Computed values

hybrid DFT (HSE06) predicts that In₂Al₅P₆As (R3m) (biaxial ε∥ = -0.75%, (112̄0) plane) has a strain normal to the (11-20) plane of 0.490 %.

DFT-PBEsol gives hafnium vanadium chromium nitride (Hf₂VCr₂N₅) (R3m) (remark: doubtful) a spin polarisation near the Fermi level of -59.51 % and a largest spin moment on one atom of 1.847 μB.

hybrid DFT (HSE06) predicts that GaAl4BP6 (Cm) (+3% uniaxial strain along [010]) has a calculated band gap of 1.75 eV.

MACE-MPA-0+D3(BJ) (machine-learned potential) gives cadmium tin oxide (CdSn₃O₄) (I4mm) (under 6 GPa) a volume of 15.3 Å³/atom.

PBEsol+SOC predicts that intermetallic NdCo₂Cd (Pmma) (remark: 4f levels left out) has a calculated band gap of 0.00 eV.

DFT-PBEsol predicts that K3Na2AuO2Te (P-4m2) (-2% biaxial strain in the (001) plane) has a mean electron mass of 1.11 m_e.

DFT (r2SCAN) predicts that intermetallic Li₃CdSc₈Ni₄ (I4/mmm) has a density of states within about 0.4 eV of the Fermi level of 0.735 states/eV per atom.

PBEsol+DMFT predicts that Co5Au (Cmmm) has a largest lasting moment of a d shell in the paramagnet of 1.420 μB, a largest instantaneous moment of a d shell of 1.795 μB and a mass enhancement of the quasiparticles of 3.406.

DFT-PBEsol predicts that InPbGaF6 (P312) has an energy of formation of -2.26 eV/atom.

hybrid DFT (HSE06) gives CdH₁₂TeO₉ (R3) a calculated band gap of 5.76 eV.

DFT (r2SCAN) gives PtNi4Al5 (P4/m) (-3% biaxial strain in the (001) plane) a strain normal to the (001) plane of 5.520 %.

PBEsol+DMFT predicts that Fe4CoPd3 (P4/mmm) has a calculated band gap of 0.00 eV.

r2SCAN+D3(BJ) gives C10H24P2O4 (C2/m) (at 2 GPa) a change in volume of -12.54 %.

In the lab, C16H10HgN4O2 (P-1) shows a volume of 10.44 Å³/atom (85 K, diffraction). rVV10 predicts that C₁₆H₁₀HgN₄O₂ (P1̄) has a volume of 10.3 Å³/atom.

hybrid DFT (HSE06) predicts that BaCuSO (Pmmm) has a volume of 20.2 Å³/atom.

DFT (LDA) gives yttrium iron boride (YFeB) (P4/nmm) (under 4 GPa) a density of states within about 0.2 eV of the Fermi level of 1.028 states/eV per atom and a largest spin moment on one atom of 0.000 μB.

hybrid DFT (HSE06) predicts that VPO₅ (C2/c) has a bulk modulus of 96 GPa.

hybrid DFT (HSE06) gives intermetallic Mo₄IrRhCu₂ (P4/mmm) (biaxial ε∥ = -3%, (001) plane) an energy relative to the unstrained cell of 38.58 meV/atom and a mean in-plane stress, positive in tension of -16.27 GPa.

DFT (r2SCAN) predicts that iron cobalt carbide (FeCoC) (P2/m) (two-up, two-down spin sequence) (remark: doubtful) has an energy relative to the parallel start of 32.05 meV per Fe atom.

DFT (LDA) predicts that Zr2SnSSe5 (Cm) (remark: doubtful: it includes the strain energy of another functional's geometry) has an energy of formation of -0.99 eV/atom.

rVV10 gives Nb₂Re₂S₇Te (Pm) a lowest optical phonon at the zone centre (negative if imaginary) of 22.83 cm⁻¹.

DFT-PBEsol gives intermetallic Ti₃Mo₂Al (P4/mmm) a volume of 15.6 Å³/atom.

DFT (r2SCAN) predicts that intermetallic AgCu₃Zn₄ (P4/mmm) (under uniaxial strain of -0.75% in the [001] direction) has a lattice constant a of 3.985 Å, a lattice constant c of 6.664 Å, a density of 8.790 g/cm³, a mean distance to the nearest neighbour of 2.565 Å and a longest distance from Ag to its first shell of neighbours of 2.818 Å.

hybrid DFT (HSE06) gives HgIn₄Sb₄Se (R3m) a calculated smallest direct gap of 0.181 eV.

r2SCAN+SOC predicts that LuAgMo2O8 (P-3m1) has a volume of 16.4 Å³/atom.

BEEF-vdW gives tantalum tungsten vanadium carbide (TaWV₂C₄) (C2/m) (remark: doubtful: the average over energy may be far from the value at the Fermi level itself, and can even change the other way) a density of states within about 0.2 eV of the Fermi level of 0.458 states/eV per atom.

DFT-PBEsol predicts that TiZr2C2 (Immm) has an elastic Debye temperature of 579.2 K.

hybrid DFT (HSE06) predicts that magnesium gallium nitride (Mg₂Ga₆N) (Fm3̄m) has a calculated band gap of 0.00 eV.

DFT-PBEsol gives intermetallic CaLi₂Ga (Fm3̄m) an energy of formation of -0.22 eV/atom.

DFT-PBEsol gives Cu₂ZnGeTe₄ (C2) an energy relative to the I-42m order of -2.167 meV/atom.

TM gives CaPdPO₆ (P312) (biaxial ε∥ = -2.4%, (0001) plane) an energy relative to the unstrained cell of 14.61 meV/atom and a mean in-plane stress, positive in tension of -8.346 GPa.

EV93 gives Hf₄ZrS₅Se₅ (P3m1) a hole mass (harmonic mean over directions) of 0.300 m_e.